HSE06 predicts that HgMg₄Te₅ [R-3m, No. 166] (at 1 GPa) has a computed band gap of 0.00 eV. vdW-DF3-opt2 gives Ta2Co2Ag [P4/mbm] a computed band gap of 0.00 eV. HSE06 predicts that Cu₂LiNa₂FrP₂ [C2/m, No. 12] has a computed band gap of 1.36 eV. PBEsol+DMFT gives CoSnO3 [R-3] (-3% uniaxial strain along [0001], other dimensions held) a computed band gap of 2.52 eV. RS-DDH gives P₄SO₆ [P2₁/c, No. 14] (at 3 GPa) a computed band gap of 4.71 eV. HSE06 predicts that TiWPb₂O₆ [C2/m, No. 12] has a computed band gap of 0.00 eV. r²SCAN predicts that W3Mo2 [Fmmm] (+1.5% uniaxial strain along [001]) has a computed band gap of 0.00 eV. As measured, BaBi2Nb2O9 (I4/mmm) has a band gap of 3.2 eV (powder, UV-visible absorption). r²SCAN predicts that Aurivillius-phase BBN has a computed band gap of 1.91 eV. HSE06 gives Pt₂Mg [Pnma, No. 62] a computed band gap of 0.00 eV. B3PW91 gives C₂H₈ClNOGe [P-1, No. 2] a computed band gap of 5.79 eV. optB88-vdW predicts that Zn₃Cu₂PtHf₃ [P-62m, No. 189] has a computed band gap of 0.00 eV. PBEsol gives Zn₇Ni [Fm-3m, No. 225] (-3.6% biaxial strain in the (111) plane) a computed band gap of 0.00 eV. v2-sregTM gives Fe₂La₂O₃S₂ [I4/mmm, No. 139] a computed band gap of 0.00 eV. HSE06+D3(BJ) predicts that HfTaS2Se2 [C2/m] has a computed band gap of 0.00 eV. HSE06 gives MoKCs₂BrCl₅ [I4mm, No. 107] a computed band gap of 3.58 eV. PBEsol+DMFT gives Ni₃Pd₂PtMnFe [Pm, No. 6] a computed band gap of 0.00 eV. r²SCAN+rVV10 predicts that cobalt(IV) oxide (CoO₂) [R-3m, No. 166] has a computed band gap of 0.00 eV. In the lab, Cr5B3 (I4/mcm) shows a band gap of 0 eV (metallic, no gap). PBEsol+DMFT predicts that Cr₅B₃ [I4/mcm, No. 140] has a computed band gap of 0.00 eV. rVV10 gives MnIrO4 [P2/m] (+2% biaxial strain in the (100) plane) a computed band gap of 0.00 eV. AM05 gives Na₂N₂F [C2/m, No. 12] a computed band gap of 0.00 eV. LDA predicts that CsBaAs [P-62m] has a computed band gap of 0.00 eV. HSE06 predicts that Ga₃AsTe₃ [R3m, No. 160] has a computed band gap of 0.00 eV. r²SCAN gives tungsten(VI) sulfide (WS₃) [Pm-3m, No. 221] (+1% uniaxial strain along [111], other dimensions held) a computed band gap of 0.00 eV. LDA predicts that LiO2Cl [P42/ncm] has a computed band gap of 2.29 eV. HSE06 gives IrSb₃Se₃S₅ [Cm, No. 8] a computed band gap of 0.00 eV. HSE06 gives PbSnSe2 [Amm2] a computed band gap of 0.83 eV. HSE06 predicts that C₃H₆CrN₂O₆ [P2₁/m, No. 11] (-2.25% biaxial strain in the (001) plane) has a computed band gap of 2.82 eV. HSE03 gives CuAg₃Se₂ [R32, No. 155] (-1.5% biaxial strain in the (11-20) plane, other dimensions held) a computed band gap of 0.32 eV. HSE06+D3(BJ) predicts that Mo₃SSe₅ [Cm, No. 8] (+1.5% biaxial strain in the (001) plane, other dimensions held) has a computed band gap of 1.39 eV. HSE06+D3(BJ) gives C₁₆H₁₀ZnN₄O₂ [P-1, No. 2] (at 1 GPa) (remark: doubtful: the cell isn't fully relaxed) a computed band gap of 3.34 eV. HSE06 gives MoCo3B2 [P6/mmm] (on the lattice of NbCo3B2) a computed band gap of 0.00 eV. BEEF-vdW gives Al₂PtCo [P1, No. 1] a computed band gap of 0.00 eV.